Calculations on the Ta-Ru-Cu-Pt compound TaRuCu₃Pt (R3m) with MACE-MPA-0 (machine-learned potential) yield a θ_D from the mean sound velocity of 273.0 K.

With PBEsol, we obtain for the (100) surface of K2HOBr (P21/m) (6.3 Å film) an ionization potential of 4.47 eV.

With r²SCAN, we obtain for the (100) facet of V-Pd compound VPd₂ (Immm) (6.7 Å thin film) (remark: doubtful) a vacuum work function of 4.28 eV.

With LDA, we obtain for the (110) facet of Cr-Pd compound Cr₃Pd₂ (I4/mmm) (5.9 Å thin film) (remark: doubtful: the cells may be in different spin or electronic states, so their differences needn't come from the stated change) a vacuum work function of 5.00 eV.

Calculations on the (100) surface of VPd2NiGe2 (P21/m) (12.4 Å film) with HSE06 yield a vacuum work function of 4.64 eV.

With HSE06, we obtain for Pb_Ge in post-perovskite magnesium metagermanate (Cmcm) (1 out of 6) a calculated widest gap in the density of states around E_F of 3.668 eV and a calculated occupied-unoccupied gap of 3.668 eV. When undoped MgGeO3 (Pbca) is measured, the optical gap is 5.68 eV (polycrystal, 295 K, diffuse reflectance).

Calculations on lanthanum chromium nitride (La₃Cr₂N₆) (I4/mmm) with r²SCAN (remark: doubtful) yield an atomic volume of 13.5 A^3/atom.

With optPBE-vdW, we obtain for the Pd-Cu-Sn compound Pd₉CuSn₂ (P4/mmm) a DOS within ~0.4 eV of E_F of 0.828 states/eV per atom.

Calculations on a neutral Fe vacancy (site 4 of 4) in Ta2NbFe8Ga (P3m1) (36-atom cell, from the pure elements) with PET-OMat-S (machine-learned potential) yield an energy of formation of 1.72 eV.

With r²SCAN, we obtain for Pd₇NiPtFeMn₂ (Cm) an atomic volume of 14.3 A^3/atom.

With LDA, we obtain for ordered ScGa₀.₅Al₀.₅As₂ (Amm2) an atomic volume of 24.7 A^3/atom.

With r²SCAN, we obtain for lanthanum bismuth antimonide (La₅Bi₄Sb) (Immm) a calculated VBM–CBM gap of 0.00 eV.

Calculations on a free-standing 2D crystal of Sn₃Se₃S (P2₁/m) (thickness of 2 layers) with optB86b-vdW yield an ionization potential of 4.92 eV.

With r²SCAN, we obtain for neutral Vac_As (site 1 of 2) in Ga₆P₃As₂Sb (Cm) (36-site supercell, all Δμ = 0 relative to the elemental phases) (remark: doubtful) an energy of formation of 2.97 eV.

With HSE06, we obtain for the (110) facet of tin zirconium selenide (Sn₂Zr₃Se₈) (C2/m) (13.3 Å thin film) a calculated VBM–CBM gap of 1.29 eV.

Calculations on Ga_Ni in nickel monosilicide (Pmmn) (1 out of 16) with rev-vdW-DF2 yield a DOS within ~0.4 eV of E_F of 0.357 states/eV per atom.

Calculations on the (110) facet of Ni-Cu-Al compound NiCuAl₂ (Fm3̄m) (4.1 Å thin film) with LDA (remark: doubtful: it includes the strain energy of another functional's geometry) yield a surface energy γ of 1.58 J/m2.

Calculations on the (112̄0) facet of La-Zn-Ga compound La₄Zn₃Ga (R3̄m) (7.8 Å thin film) with PET-OMat-S (machine-learned potential) (remark: doubtful: the cell's symmetry or starting geometry may have kept it from a lower structure) yield a surface energy γ of 0.68 J/m2.

With BLYP, we obtain for In substituting for Cd in SrCd2As2 (P-3m1) (1 in 12) a calculated occupied-unoccupied gap of 0.000 eV.

With HSE06, we obtain for the Pt-Cu-Ga compound Pt₂CuGa (I4/mmm) a calculated VBM–CBM gap of 0.00 eV.

Calculations on Zn_Al in Lu-Au-Al compound LuAuAl (P31m) (1 out of 9) with r²SCAN yield a length of lattice vector a of 7.166 Å, a lattice parameter c of 4.007 Å, an avg. dopant–NN distance (12 neighbors) of 3.026 Å and a volume change per atom of -0.077 %.

Calculations on a neutral H interstitial in Nb8Pd (I4/mmm) (27-atom cell) with r²SCAN yield a DOS within ~0.4 eV of E_F of 0.824 states/eV per atom.

Calculations on Co2PdAu6 (C2/m) with HISS yield a net magnetic moment μ of 0.45 μ_B/atom.

With LDA, we obtain for ordered Hf₀.₅Zr₀.₂₅Ti₀.₂₅PdGe₂ (I4mm) a DOS within ~0.4 eV of E_F of 0.562 states/eV per atom.